DFT results

- Zr7NiSi8 (space group Pm, No. 6): GGA-PBEsol volume 16.9 Å³/atom
- Pr2V2O7 (space group Fd-3m, No. 227): GGA-PBEsol volume 11.7 Å³/atom
- In2AlAs2Sb (space group Imm2, No. 44), +2.4% [001] uniaxial strain: r²SCAN volume 28.9 Å³/atom
- HfSnO4 (space group Cmmm, No. 65): PET-OMat-S+D3(BJ) (machine-learned potential) volume 12.5 Å³/atom
- MnFeNi6 (space group P4/mmm): MEAM (force field) volume 11.3 Å³/atom
- GeSn4 (space group R-3m, No. 166), -1.2% [010] uniaxial strain: GGA-PBEsol volume 32.3 Å³/atom
- CaZnBr4 (space group P2/m, No. 10): rev-vdW-DF2 volume 28.7 Å³/atom
- YScIn2N4 (space group Cm, No. 8), under biaxial strain of -1% in the (100) plane: r²SCAN volume 12.7 Å³/atom
- B20 rhodium silicide: GGA-PBE volume 13.1 Å³/atom; vs lab value: RhSi (P21/c): volume 13.04 Å³/atom (diffraction)
- zincblende aluminum phosphide, under biaxial strain of -0.5% in the (110) plane: LDA volume 20.0 Å³/atom
- MoPt2-type VPt2 (space group Immm), +2.4% biaxial strain in the (100) plane: PET-OMat-S (machine-learned potential) volume 15.2 Å³/atom; vs lab value: unstrained VPt2 (Immm): volume 14.39 Å³/atom (diffraction)
- CuBiN2 (space group I-42d, No. 122): PET-MAD-S 1.6 (machine-learned potential) volume 14.5 Å³/atom
- HfZrGe2O8 (space group C2/m, No. 12): MACE-MPA-0 (machine-learned potential) volume 11.4 Å³/atom
- KCuH2O2 (space group C2, No. 5), at p = 5 GPa: PW91 volume 11.7 Å³/atom
- TaNbN2 (space group P-6m2, No. 187), +2.4% [1-100] uniaxial strain: GGA-PBE volume 11.1 Å³/atom
- SrCaSi (space group Pnma, No. 62), under biaxial strain of +2% in the (001) plane: PET-MAD-S 1.6 (machine-learned potential) volume 31.0 Å³/atom; vs lab value: unstrained SrCaSi (Pnma): volume 30.63 Å³/atom (diffraction)
- InAl2As3 (space group P3m1): revPBE+D3(BJ) volume 24.6 Å³/atom
- dicalcium germanide (space group P6_3/mmc, No. 194), at p = 2 GPa: PET-MAD-S 1.6 (machine-learned potential) volume 25.2 Å³/atom; vs lab value: Ca2Ge (P63mc) at ambient pressure: volume 31.39 Å³/atom (diffraction)
- Sc5Mn2B7 (space group Cmmm): GGA-PBE volume 13.0 Å³/atom
- sinoite (disilicon dinitride oxide), at p = 20 GPa: PET-MAD-S 1.6 (machine-learned potential) volume 9.9 Å³/atom; vs lab value: Si2N2O (Cmc21) at ambient pressure: volume 11.70 Å³/atom (diffraction)
- ScTaAlAs (space group Pmmn, No. 59): GGA-PBEsol volume 18.8 Å³/atom
- In3GaP4 (space group I-43m, No. 217): r²SCAN volume 20.0 Å³/atom
- CaAl2ZrO6 (space group R32, No. 155): GGA-PBE volume 10.2 Å³/atom
- Na4SrCS (space group P-6m2, No. 187): GGA-PBEsol volume 23.2 Å³/atom
- HfPd5 (space group F-43m), at 5 GPa: GGA-PBE volume 16.0 Å³/atom
- Mg3ZnO4 (space group P3m1, No. 156): PET-OMAD-S (machine-learned potential) volume 11.9 Å³/atom
- barium hafnium sulfide (space group P4mm, No. 99): GGA-PBEsol volume 24.1 Å³/atom
- Fe3RuPtNi (space group P4mm, No. 99): GGA-PBEsol (remark: not the ground state) volume 12.3 Å³/atom
- InGa3N3Sb (space group P3m1, No. 156), under biaxial strain of -1.6% in the (0001) plane: GFN1-xTB (tight binding) volume 15.2 Å³/atom
- CuAu-ordered InGaSb2: SevenNet-l3i5 (machine-learned potential) volume 33.1 Å³/atom
- SrNbO3 (space group P4/mbm): PET-OMat-S (machine-learned potential) volume 13.6 Å³/atom; vs lab value: SrNbO3 (Pnma): volume 13.07 Å³/atom (diffraction)
- gamma-lithium orthovanadate, -1.5% [001] uniaxial strain: r²SCAN volume 10.7 Å³/atom; vs lab value: unstrained Li3VO4 (Pmn21): volume 10.65 Å³/atom (diffraction)